First-principles data

When Si3N4 (P31c) at ambient pressure is measured, the optical gap is 5.6 eV (powder, diffuse reflectance edge). HSE06@PBE gives α-trisilicon tetranitride [P31c] (at 1.5 GPa) a calculated minimum direct energy gap of 6.173 eV.

DFT (PBEsol) predicts that Cs4TiSe4 [P-43m] has a heat of formation of -1.2 eV/atom.

DFT (PBE) gives ferroelectric orthorhombic zirconium(IV) oxide (-1% biaxial strain parallel to (001)) a directional harmonic mean hole mass ⟨1/m$_{h}$*⟩⁻¹ of 1.918 m0, an energy relative to the unstrained structure of 2.888 meV atom⁻¹ and a mean in-plane stress σ$_{∥}$ (positive = tensile) of -4.062 GPa.

As measured, SnTe (Fm-3m) has a volume of 31.45 Å³/atom (diffraction). DFT (PBEsol) gives rock-salt stannous telluride a V/N of 31 A^3/atom.

PET-MAD-S 1.6 (machine-learned potential) gives YSc$_{2}$N$_{3}$ [P4/mmm] a G$_{VRH}$ of 142.8 GPa, a Hill-averaged Young's modulus of 333.8 GPa, a single-crystal elastic constant C11 of 354.9 GPa, a single-crystal elastic constant C12 of 75.47 GPa, a single-crystal elastic constant C13 of 72.67 GPa and a single-crystal elastic constant C33 of 361.5 GPa.

DFT (PBEsol) gives GeSi$_{2}$N$_{4}$ [Cc] (-1.5% biaxial strain parallel to (001)) a calculated bandgap energy of 3.5 eV.

When Mo (Im-3m) is measured, the volume is 15.59 Å³/atom (diffraction). r2SCAN meta-GGA predicts that hexagonal close-packed molybdenum has a V/N of 16 A^3/atom.

DFT (PBE) gives Pb$_{2}$TiTaO$_{6}$ [P4/mmm] (+0.8% [110] uniaxial strain) (remark: doubtful) a largest atomic spin magnetic moment of 0.351 μ_B.